Simulation summary

Sulfur substituting for nitrogen (S_N) (site 1 of 2) in Ga2 N1 P1 [P3m1, No. 156] (1-in-8 replacement) was studied in GGA-PBEsol, where its calculated highest occupied to lowest unoccupied eigenvalue gap equals 0.000 eV.

Within GGA-PBE, a (100)-oriented surface of As2 Co1 Ni1 Sr1 [I4̄m2, No. 119] (film 6.0 angstroms in thickness) is found to have a density of states within about 0.2 eV of the Fermi energy of 0.520 states/eV per atom.

Within revPBE+D3(BJ), a (112̄0)-oriented surface of As1 Ga2 In3 Sb4 [R3m, No. 160] (film 9.0 angstroms in thickness) (remark: doubtful: it includes the strain energy of another functional's geometry) is found to have a surface energy γ of 0.7 J/m².

Ga1 S1 [R3̄m, No. 166] was studied in r2SCAN+D3(BJ), where its calculated Eg (direct) equals 1.897 eV. As measured, Ga1 S1 (3-layer polytype, R-3m) has a band gap of 2.55 eV (film, room-temperature photoluminescence).

Within HSE06@PBE, an isolated sheet of Ga1 In1 Se2 [P6₃mc, No. 186] (2-layer-thick film) is found to have a calculated E_gap of 1.7 eV.

Within r²SCAN, lanthanum substituting for barium (La_Ba) in Ba3 P1 [P3̄1m, No. 162] (1-in-18 replacement) is found to have a cell parameter a of 8.125 Å, a c of 8.041 Å, a ⟨dNN⟩ (dopant site, 2-fold coordination) of 2.786 Å and a volumetric strain based on volume per atom of -2.346 %.

The (010) surface of NbMo5 [Cmmm] (8.9 Å film) was studied in GGA-PBEsol, where its mean distance to the closest neighbouring atom equals 2.662 Å, its extent of the slab's atomic coordinates along the surface normal equals 6.818 Å and its shortest interatomic distance d_min equals 2.642 Å.

Within GGA-PBE, a (101̄0)-oriented surface of Hf1 Mo1 P1 [P6̄2m, No. 189] (film 12.0 angstroms in thickness) is found to have a WF of 3.9 eV.